DFT results

When orthorhombic cesium potassium antimonide CsKSb₃ [Fmmm] is calculated with PET-MAD-S 1.6 (machine-learned potential), the bulk modulus is 11 GPa. We ran PBEsol+DMFT on tetragonal strontium palladium tin phosphide SrPd₂SnP [I4mm] (-1.2% biaxial strain in the (001) plane) and found that its largest lasting moment of a d shell in the paramagnet is 0.017 μB, its largest instantaneous moment of a d shell is 0.683 μB and its mass enhancement of the quasiparticles is 1.014. We ran PET-OMAD-S (machine-learned potential) on tetragonal HfZr₂Pt₄Bi₄ intermetallic [I4̄2m] and found that its elastic constant C44 is 40.69 GPa, its Poisson's ratio (Hill average) is 0.340, its longitudinal speed of sound in a polycrystal is 3.534 km/s, its transverse speed of sound in a polycrystal is 1.740 km/s and its elastic Debye temperature is 201.2 K. We ran B1WC on orthorhombic CO₂ [Pbcn] (at 2 GPa) and found that its computed smallest direct gap is 8.331 eV. When cubic potassium mercury fluoride KHgF₃ [Pm3̄m] is calculated with PET-MAD-S 1.6 (machine-learned potential), the bulk modulus is 61 GPa. When orthorhombic YbFeIn₂ intermetallic [Cmcm] is calculated with r²SCAN, the magnetic moment is 0.6 μB per atom. When rhombohedral silver iridium iodide Ag₂IrI₆ [R3̄] is calculated with r2SCAN+D3(BJ)-ATM, the density of states within about 0.2 eV of the Fermi level is 0.981 states/eV per atom. We ran HSE06+D3(BJ) on C7H8N4Te [P21] (remark: doubtful) and found that its hole mass (harmonic mean over directions) is 4.919 m_e. When trigonal MoSbF₆ [P3] is calculated with r²SCAN (remark: not the ground state), the largest spin moment on one atom is 2.602 μB. We ran PBEsol on Co3GeO4 [I-42m] and found that its magnetic moment is 0.9 μB per atom. When rhombohedral InGa₃BP₅ [R3m] (-0.75% biaxial strain in the (11-20) plane) is calculated with PBEsol (remark: doubtful: the gap is so narrow that the bands may be crossed or inverted), the computed band gap is 0.1 eV. When triclinic C₇H₉NO₂S [P1] (at 2 GPa) is calculated with r2SCAN+D3(BJ), the volume is 8 Å³ per atom. Measurements on C7H9NO2S (P1) at ambient pressure find a volume of 10.14 Å³/atom (295 K, diffraction). When tetragonal AgPtAu₆ intermetallic [I4/mmm] is calculated with MS0, the formation energy is 0.0 eV per atom. When CrB-type ScSi (at 2 GPa) is calculated with LDA, the density of states within about 0.2 eV of the Fermi level is 0.542 states/eV per atom and the mean Fermi velocity is 4.121 10⁵ m/s. We ran r²SCAN on trigonal sodium lithium niobium selenide NaLiNb₂Se₄ [P3̄m1] (remark: without LO-TO splitting) and found that its highest zone-center phonon is 367 cm⁻¹. We ran LDA on cubic zirconium silver fluoride ZrAgF₆ [Fm3̄m] (remark: doubtful: it includes the strain energy of another functional's geometry) and found that its formation energy is -2.8 eV per atom. We ran r²SCAN on AgHF2 [P63/mmc] and found that its elastic constant C33 is 70.55 GPa, its elastic constant C44 is 2.25 GPa, its Poisson's ratio (Hill average) is 0.479 and its longitudinal speed of sound in a polycrystal is 3.319 km/s. We ran r2SCAN+rVV10 on Zr2Ta2C3 [C2/m] and found that its density of states within about 0.2 eV of the Fermi level is 0.296 states/eV per atom. When C14H14N4Se4 [P-1] is calculated with r2SCAN+rVV10 (remark: doubtful: it includes the strain energy of another functional's geometry), the formation energy is 0.1 eV per atom. We ran r²SCAN on In2ZnN [Cmcm] (+1.5% uniaxial strain along [100]) and found that its lattice constant a is 3.403 Å, its lattice constant b is 16.61 Å, its lattice constant c is 4.826 Å, its density is 7.525 g/cm³, its mean distance to the nearest neighbour is 2.436 Å and its shortest distance from In to its first shell of neighbours is 2.299 Å. When trigonal rubidium potassium niobium oxide Rb₂KNb₃O₉ [P3m1] is calculated with OFR2, the volume is 13 Å³ per atom. When monoclinic lead sulfide PbS [P2₁/m] (on the lattice of SnS) is calculated with r2SCAN+rVV10, the mean distance to the nearest neighbour is 2.668 Å and the mean distance from the Pb site to its 5 nearest neighbours is 2.879 Å. When orthorhombic B₄P₃As [Amm2] is calculated with PBEsol, the volume is 12 Å³ per atom. We ran r²SCAN on trigonal lithium aluminum tungsten oxide LiAlW₂O₈ [P3̄m1] and found that its formation energy is -2.5 eV per atom. When FeCoSi [P3m1] (+1% biaxial strain in the (11-20) plane) is calculated with PBEsol (remark: doubtful), the energy relative to the unstrained cell is 2.515 meV/atom. We ran DD-r2SCANH on trigonal Sr₃HfTiMnO₉ [P3m1] (on the lattice of Ba3HfTiMnO9) and found that its magnetic moment is 0.2 μB per atom. When orthorhombic zinc aluminum oxide ZnAl₂O₄ [Cmcm] is calculated with r²SCAN, the formation energy is -2.8 eV per atom. When ZnAl2O4 (cubic, Fd-3m) is measured, the formation enthalpy is -2067 kJ/mol, or -3.06 eV/atom. We ran PET-OMat-S (machine-learned potential) on tetragonal FePdNi₆ intermetallic [P4/mmm] and found that its formation energy is 0.0 eV per atom. When δ-Pd2Al3 [P-3m1] (+3.38% shear strain between [0001] and [11-20]) is calculated with r²SCAN, the density of states within about 0.2 eV of the Fermi level is 0.214 states/eV per atom, the energy relative to the unstrained cell is 3.953 meV/atom and the shear stress is 2.385 GPa. When trigonal Mg₂Al₂Se₃Te₂ [P3̄m1] is calculated with PBEsol+D3(BJ) (remark: doubtful: it includes the strain energy of another functional's geometry), the formation energy is -0.8 eV per atom. When hexagonal Lu₆PdIn₂ intermetallic [P6̄2m] is calculated with PET-OMat-S (machine-learned potential), the formation energy is -0.4 eV per atom. We ran r2SCAN+rVV10 on tetragonal LiCaBN₂ [I4̄m2] and found that its formation energy is -1.1 eV per atom.